Formula & Symmetry & System & Method & Remark & Result & experiment \\
\hline
(101̄0) BaLaTe₂ surface & No. 166 & film thickness 8.0 Å & mTASK & - & work function φ 2.30 eV & - \\
scheelite-type ScVO4 & I41/a & Ni substituting for Sc, 1 in 10 & HSE06 & doubtful: the run may have ended in a false, metastable or unconverged electronic or spin state & calculated largest energy gap near the Fermi level 2.650 eV; calculated HOMO-LUMO gap 0.608 eV; total spin moment per cell 1 μ_B; largest atomic spin magnetic moment 1.420 μ_B & undoped ScVO4 (I41/amd): optical gap 3.49 eV (77 K, lowest band of the luminescence excitation spectrum) \\
MnCr₂TeO₈ & No. 65 & point defect V_Cr⁰, pure-element reservoirs, 24-atom supercell & r2SCAN+rVV10 & not the ground state & E_f 7.83 eV & - \\
In₃Ga₃As₅Sb & No. 25 & point defect Pb_In (next to 4 As), sublattice concentration 1/6 & PBEsol+D3 & doubtful: it includes the strain energy of another functional's geometry & substitutional energy 1.07 eV & - \\
SrCa₄Au₂ & - & (001) surface slab, roughly 8 angstroms thick, using the ordered phase's crystallographic axes & r²SCAN & - & DOS within ~0.2 eV of EF 0.654 states/eV per atom & - \\
Hf₂SnS₄Se₂ & No. 164 & point defect Te_Se, sublattice concentration 1/8 & rVV10 & - & substitutional energy 0.70 eV & - \\
GdAuSn & P63mc & - & HISS & - & calculated band gap 0.00 eV & - \\
Sc₄Ru₂PdGa & No. 166 & - & PBEsol & - & DOS within ~0.2 eV of EF 0.461 states/eV per atom; Hill-averaged shear modulus GH 47.81 GPa; Hill-averaged Young's modulus 128.1 GPa; stiffness matrix element C11 201.6 GPa; stiffness matrix element C12 105.8 GPa; stiffness matrix element C13 93.71 GPa & - \\
Ca₂RhAl & No. 160 & - & PET-OMAD-S (machine-learned potential) & without LO-TO splitting & maximum zone-center phonon frequency (no LO-TO splitting) 363 cm-1 & - \\
La₂Pd₆Zn & No. 164 & - & r²SCAN & - & DOS within ~0.4 eV of EF 0.237 states/eV per atom & - \\
(010) Ge₅Si surface & No. 11 & 8.0 Å slab, dangling bonds saturated with H & r2SCAN+SOC & - & surface energy referenced to the bulk and molecular H₂ 0.290 J m-2 & - \\
TaNbO₅ & No. 8 & - & WC & doubtful: it includes the strain energy of another functional's geometry & heat of formation -2.68 eV atom⁻¹ & - \\
(110) Au₇Ag₂In₂ surface & No. 12 & film thickness 6.2 Å & PBEsol & doubtful: the cells may differ in a second way, such as a distortion that only some of them made, so their differences needn't come from the stated change & surface energy 0.96 J m-2 & - \\
ZnCr₂SnO₆ & No. 146 & point defect V_O⁰ (site 1 of 2), 40-atom simulation cell & PBEsol & - & total spin moment per cell 24 μ_B; largest atomic spin magnetic moment 2.599 μ_B & - \\
(101̄0) Pb₅CdS₆ surface & No. 164 & film thickness 3.6 Å & HSE06 & - & CBM depth below vacuum 3.36 eV & - \\
ordered Cd₀.₄Zn₀.₆S₀.₂Se₀.₈ & No. 5 & - & PBEsol & without LO-TO splitting & maximum zone-center phonon frequency (no LO-TO splitting) 302 cm-1 & - \\